{"formula": "CaFe₂Si₄O₁₂", "sg": "C2", "xc": "r2SCAN+U", "magnetic moment [μB/atom]": 0.00}
{"formula": "Ca₃AsN", "sg": "Pnma", "xc": "diffusion Monte Carlo on cohesion (with LDA's fixed nodes)", "cohesive energy by diffusion Monte Carlo [eV per atom]": 3.84}
{"formula": "Cu₂Al₂Te₃Se (110) surface", "sg": "C2", "xc": "r2SCAN+rVV10", "surface energy [J/m2]": 0.55}
{"formula": "barium monoferrite (BaFe₂O₄)", "sg": "Cmc2₁", "xc": "r2SCAN+U", "shear modulus [GPa]": 32, "Young's modulus [GPa]": 85}
{"formula": "Li₂MgCl₄", "sg": "Imma", "xc": "r2SCAN+rVV10", "density [g/cm³]": 2.16, "energy above competing phases [meV/atom]": -1, "cohesive energy [eV/atom]": 3.64}
{"formula": "Ruddlesden–Popper Ca₃Mn₂O₇", "sg": "Cmc2₁", "xc": "r²SCAN", "formation energy [eV/atom]": -2.74}
{"formula": "Cu₂MgSnTe₄", "sg": "I4̄2m", "xc": "GGA-PBEsol", "bulk modulus [GPa]": 49}
{"formula": "RbCuZrS₃", "sg": "Cmcm", "measured": "band gap 1.44 eV (diffuse reflectance)", "xc": "r2SCANh", "computed band gap [eV]": 1.46}
{"formula": "CaMg₂(PO₄)₂", "sg": "P3̄", "xc": "r²SCAN", "volume [Å³/atom]": 13.4}
{"formula": "Cd3AsI3", "sg": "Pnma", "xc": "r2SCAN+rVV10", "volume [Å³/atom]": 33.6}
{"formula": "ZnIn2SiAs4", "sg": "I-42m", "xc": "r²SCAN", "magnetic moment [μB/atom]": 0.00}
{"formula": "MgHgO₂", "sg": "R3̄m", "xc": "r²SCAN", "shear modulus [GPa]": 29, "Young's modulus [GPa]": 81}
{"formula": "Mn₃Pt (303̄1) surface", "sg": "P6₃/mmc", "xc": "r²SCAN", "surface energy [J/m2]": 1.68}
{"formula": "Ti2VO5", "sg": "C2/c", "case": "(10-1) surface", "xc": "r²SCAN", "surface energy [J/m2]": 1.31}
{"formula": "SrAg2SiS4", "sg": "I222", "case": "(010) surface", "xc": "r2SCAN+rVV10", "ionization potential [eV]": 5.26}
{"formula": "Na₂CdCl₄", "sg": "Pbam", "xc": "r²SCAN", "shear modulus [GPa]": 12, "Young's modulus [GPa]": 32}
{"formula": "CdBeO₂", "sg": "I4̄2d", "xc": "G0W0 with the Wannier-Mott model (from r2SCAN)", "remark": "estimated for the indirect exciton, with the direct one at 3.31 eV, and with the binding by the Wannier-Mott model", "computed optical gap by G0W0 and the Bethe-Salpeter equation [eV]": 3.20}
{"formula": "trirutile Ta₂VO₆", "xc": "r²SCAN", "density [g/cm³]": 8.15, "energy above competing phases [meV/atom]": -46, "cohesive energy [eV/atom]": 7.15}
{"formula": "BaMg₄Si₃", "sg": "P4/mmm", "xc": "r²SCAN", "shear modulus [GPa]": 48, "Young's modulus [GPa]": 111}
{"formula": "Ti₃SbN", "sg": "Cmcm", "xc": "r²SCAN", "shear modulus [GPa]": 62.9, "Young's modulus [GPa]": 166}
{"formula": "Sc₄AsS₃", "sg": "I4/mmm", "xc": "r²SCAN", "volume [Å³/atom]": 18.5}
{"formula": "Ca₂IrIn₈ (001) surface", "sg": "P4/mmm", "xc": "r²SCAN", "surface energy [J/m2]": 0.65}
{"formula": "BiInS3", "sg": "P21/m", "xc": "r2SCAN+rVV10", "density [g/cm³]": 5.62, "energy above competing phases [meV/atom]": 29, "cohesive energy [eV/atom]": 3.46}
{"formula": "magnesium metaborate (MgB₂O₄)", "sg": "C2/c", "xc": "derived from r2SCAN and from AFQMC on cohesion (with the RPA's size correction)", "cohesive energy per volume by AFQMC [eV/Å³]": 0.807}